Computed values

Al3P2Sb [P3m1]; PBE+D4; calculated band gap 0.29 eV
ordered Mg0.5Zn0.5GeO3 [R3]; MACE-MPA-0+D3(BJ) (machine-learned potential); lowest optical phonon at the zone centre (negative if imaginary) 135.2 cm⁻¹
ReMoS2Se2 [P-6m2]; LDA; net magnetic moment 0.00 μB/atom
MgAl2SiO6 [P-3m1], -3% biaxial strain in the (0001) plane; r2SCAN; hole mass (harmonic mean over directions) 1.207 m_e
cubic perovskite TiSrO3, under biaxial strain of +2% in the (001) plane; PBEsol; energy relative to the unstrained cell 10.38 meV/atom; mean in-plane stress, positive in tension 7.029 GPa
Sr3Ge2As4 [P21/c], +2% biaxial strain in the (001) plane; PBEsol; volume 27.5 Å³/atom; vs experiment: unstrained Sr3Ge2As4 (P21/c): volume 27.21 Å³/atom (diffraction)
Zn2SnMgO4 [P-42m]; mBJ (remark: doubtful); hole mass (harmonic mean over directions) 1.968 m_e
Ti2N [R-3m]; PBEsol; formation energy -1.58 eV/atom; vs experiment: Ti2N (P42/mnm): formation enthalpy -397.4 kJ/mol (handbook value quoted as experimental)
HfSnPb2O6 [R3m]; PBEsol (remark: doubtful); hole mass (harmonic mean over directions) 1.808 m_e
Sn2SbTaO6 [I4/m]; HSE06@PBE; calculated band gap 1.49 eV
VGaS4 [Cmmm], P = 6 GPa; PBEsol; longest distance from Ga to its first shell of neighbours 2.448 Å; change in volume -6.084 %
ordered PtSSe0.5Te0.5 [P3m1]; SevenNet-l3i5 (machine-learned potential) (remark: doubtful: it includes the strain energy of another functional's geometry); formation energy 0.00 eV/atom
NiTe, freestanding sheet, under an in-plane biaxial strain of +3.6%; RPBE; work function 4.33 eV
Hf3GeO8 [C2/m]; PBEsol; formation energy -3.07 eV/atom
Cu2AgSb [F-43m], P = 2 GPa; r2SCAN; calculated band gap 0.00 eV
FeSi [P213], lattice fixed to that of RuSi; PBEsol; bulk modulus 76 GPa; vs experiment: FeSi (B20 cubic, P213): bulk modulus 168 GPa (300 K, high-pressure powder XRD)
ordered Cd0.75Zn0.25S [Cm], -1.2% uniaxial deformation along [100]; HSE06@PBE; calculated smallest direct gap 2.252 eV
AuCuSn2 [P-3m1], +3% biaxial strain in the (10-10) plane; PBEsol; volume 20.8 Å³/atom
Ga3Li [Pm-3m]; r2SCAN (remark: doubtful); mean Fermi velocity 13.43 10⁵ m/s
ReSSe [R3m]; PBE+D3(BJ); density of states at the Fermi level 0.705 states/eV per atom; mean Fermi velocity 3.717 10⁵ m/s
Cr2PbO4 [Ama2]; r2SCAN; largest spin moment on one atom 2.910 μB
YLuO3 [P3m1]; optB88-vdW; formation energy -3.89 eV/atom
rhombohedral Sb [R-3m]; PBEsol (remark: without LO-TO splitting); highest zone-center phonon frequency 140 cm-1; vs experiment: highest zone-centre phonon 149.8 cm⁻¹ (A7 (Sb-I), 300 K, Raman spectroscopy)
GaSe, freestanding sheet, under an in-plane biaxial strain of +0.8%; PBE0@PBE; electron affinity 3.20 eV
CsGeClI2 [Pmm2]; PBEsol; lattice constant a 5.828 Å; lattice constant b 8.004 Å; lattice constant c 8.056 Å; density 4.372 g/cm³; mean distance to the nearest neighbour 2.899 Å
cubic SrF2; PBE; lowest optical phonon at the zone centre (negative if imaginary) 199.0 cm⁻¹; mean electronic relative permittivity 2.217; long-wavelength refractive index (mean over directions) 1.489; birefringence (extraordinary less ordinary index) 0.000; vs experiment: electronic permittivity 2.08 (fluorite), refractive index 1.438 (at 589 nm, 298 K)
BeBrCl [Pbam], ε = -3% along [001], all other strain components zero; HSE06@PBE; calculated band gap 6.82 eV
Mo2VZr [P2/m]; WC; calculated band gap 0.00 eV
ordered GeS0.25Se0.75 [Pm], under biaxial strain of -1% in the (001) plane; rev-vdW-DF2; volume 22.6 Å³/atom
HgCs2Cl4 [P21]; PBEsol+D3(BJ) (remark: doubtful: it relaxed to a cell whose proportions differ from the given one's by over 8%); calculated band gap 2.83 eV
ZnCaPI [R3m]; PBE; volume 29.1 Å³/atom
GeSi5 [Pm]; PBEsol; shortest distance from Ge to its first shell of neighbours 2.386 Å; longest distance from Ge to its first shell of neighbours 2.394 Å